When K2S3O10 (C2) is calculated with DFT (PBE), the volume is 18 Å³ per atom.
We ran DFT (PBE) on RaTe (Fm-3m) and found that its formation energy is -1.7 eV per atom.
We ran DFT (r2SCAN) on Sn2Al2Ac (I4/mmm, no. 139) and found that its formation energy is -0.2 eV per atom.
When Au2SrSi2 (I4/mmm, no. 139) is calculated with DFT (r2SCAN), the volume is 20 Å³ per atom. In experiments on Au2SrSi2 (I4/mmm), the volume is 19.36 Å³/atom (diffraction).
When Li2FeSnO4 (C2/c) is calculated with r²SCAN+U, the density is 5.13 g/cm³ and the energy above competing phases is 36 meV/atom.
We ran hybrid DFT (HSE06) on ArAs2 (P-3m1, no. 164) and found that its calculated band gap is 2.3 eV.
We ran DFT (r2SCAN) on Ti2Ni7O11 (C2/m, no. 12) and found that its formation energy is -1.8 eV per atom.
We ran DFT (r2SCAN) on Pd2GdSi2 (I4/mmm, no. 139) and found that its density is 8.25 g/cm³, its energy above competing phases is -89 meV/atom, its cohesive energy is 5.27 eV/atom and its states at Fermi level is 0.43 per eV per atom.
We ran DFT (r2SCAN) on CrMn3Se4 (Pmn21, no. 31) and found that its volume is 25 Å³ per atom.
We ran r²SCAN+rVV10 on CoH3TeO6 (P63, no. 173) and found that its calculated band gap is 2.4 eV.
We ran hybrid DFT (HSE06) on RhAgSe2 (R3m, no. 160) and found that its calculated least direct gap is 1.37 eV.
When CsGaH2 (Cmcm) is calculated with DFT (r2SCAN), the volume is 23 Å³ per atom.